{"compound": "rhombohedral F6MgRu", "space_group": "R-3", "method": "hybrid DFT (HSE06)", "calculated least direct gap [eV]": 2.57}
{"compound": "hexagonal CsSbSn", "space_group": "P6_3mc", "method": "hybrid DFT (HSE06)", "calculated least direct gap [eV]": 0.64, "calculated band gap with spin-orbit coupling [eV]": 0.47, "calculated least direct gap with spin-orbit coupling [eV]": 0.52}
{"compound": "monoclinic C14H14N4O4Zn", "space_group": "Cc", "method": "hybrid DFT (HSE06)", "calculated least direct gap [eV]": 4.34, "calculated band gap with spin-orbit coupling [eV]": 4.33}
{"compound": "tetragonal BaO4SrTi", "space_group": "I4mm", "method": "hybrid DFT (HSE06)", "calculated least direct gap [eV]": 3.59, "calculated band gap with spin-orbit coupling [eV]": 3.42}
{"compound": "monoclinic Ca2O9Rb2Si3", "space_group": "Pc", "method": "hybrid DFT (HSE06)", "calculated least direct gap [eV]": 5.81, "calculated band gap with spin-orbit coupling [eV]": 5.79}
{"compound": "monoclinic As2KRb2", "space_group": "C2/c", "method": "hybrid DFT (HSE06)", "calculated least direct gap [eV]": 0.33}
{"compound": "ZnNiScO4", "space_group": "C2/c", "method": "hybrid DFT (HSE06)", "calculated least direct gap [eV]": 2.21}
{"compound": "orthorhombic Fe2O6SrY", "space_group": "Pmn2_1", "method": "hybrid DFT (HSE06)", "calculated least direct gap [eV]": 0.13}
{"compound": "tetragonal CaF6NaSc", "space_group": "P4_2nm", "method": "DFT (r2SCAN)", "calculated least direct gap [eV]": 7.58}
{"compound": "monoclinic Cu2Mn3O8", "space_group": "C2", "method": "r2SCAN+U", "calculated least direct gap [eV]": 1.49}
{"compound": "monoclinic NbRb2SSe2", "space_group": "C2/m", "method": "hybrid DFT (HSE06)", "calculated least direct gap [eV]": 2.07, "calculated band gap with spin-orbit coupling [eV]": 1.81}
{"compound": "IrSbSe", "space_group": "Pca21", "method": "hybrid DFT (HSE06)", "calculated least direct gap [eV]": 1.98, "calculated band gap with spin-orbit coupling [eV]": 1.55, "calculated least direct gap with spin-orbit coupling [eV]": 1.94}
{"compound": "trigonal Br3K2Rb", "space_group": "P-3m1", "method": "hybrid DFT (HSE06)", "calculated least direct gap [eV]": 5.61, "calculated band gap with spin-orbit coupling [eV]": 5.44, "calculated least direct gap with spin-orbit coupling [eV]": 5.44}
{"compound": "monoclinic C8H5Cl2NO", "space_group": "P2_1/c", "method": "hybrid DFT (HSE06)", "calculated least direct gap [eV]": 3.44, "calculated band gap with spin-orbit coupling [eV]": 3.44}
{"compound": "scheelite-type F4LiSc", "method": "hybrid DFT (HSE06)", "calculated least direct gap [eV]": 8.89, "calculated band gap with spin-orbit coupling [eV]": 8.83}
{"compound": "monoclinic C8H6Br2Cl2CuN4", "space_group": "P2_1/c", "method": "r2SCAN+rVV10", "calculated least direct gap [eV]": 1.21}
{"compound": "PH4At", "space_group": "P4/nmm", "method": "hybrid DFT (HSE06)", "calculated least direct gap [eV]": 4.12, "calculated band gap with spin-orbit coupling [eV]": 3.23, "calculated least direct gap with spin-orbit coupling [eV]": 3.25}
{"compound": "trigonal NiO6TiW", "space_group": "P-31c", "method": "hybrid DFT (HSE06)", "calculated least direct gap [eV]": 3.97, "calculated band gap with spin-orbit coupling [eV]": 3.83}
{"compound": "orthorhombic AgBaScSe3", "space_group": "Pnma", "method": "r2SCAN+rVV10", "calculated least direct gap [eV]": 1.05}
{"compound": "orthorhombic CaFeOSe", "space_group": "Cmc2_1", "method": "GW (G0W0 from r2SCAN)", "calculated least direct gap [eV]": 2.05, "calculated band gap with spin-orbit coupling [eV]": 1.91, "quasiparticle weight at valence top": 0.63, "quasiparticle weight at conduction bottom": 0.73, "measured": "band gap 2.11 eV (polar orthorhombic layered polymorph (Cmc21), powder, diffuse reflectance UV-visible spectroscopy)"}
{"compound": "monoclinic BeBr4RbTl", "space_group": "P2_1/m", "method": "r2SCAN+rVV10", "calculated least direct gap [eV]": 4.64, "calculated band gap with spin-orbit coupling [eV]": 4.14}
{"compound": "trigonal Pr2S2Te", "space_group": "P-3m1", "method": "hybrid DFT (HSE06)", "remark": "4f levels left out", "calculated least direct gap [eV]": 2.76, "calculated band gap with spin-orbit coupling [eV]": 2.30, "calculated least direct gap with spin-orbit coupling [eV]": 2.66}
{"compound": "monoclinic C3H11IN2", "space_group": "P2_1/c", "method": "hybrid DFT (HSE06)", "calculated least direct gap [eV]": 5.66, "calculated band gap with spin-orbit coupling [eV]": 5.41, "calculated least direct gap with spin-orbit coupling [eV]": 5.42}
{"compound": "ZnS", "space_group": "P63mc", "method": "hybrid DFT (HSE06)", "calculated least direct gap [eV]": 3.38, "calculated band gap with spin-orbit coupling [eV]": 3.36, "measured": "ZnS (sphalerite, F-43m): band gap 3.6 eV, band gap 3.7 eV (0 K)"}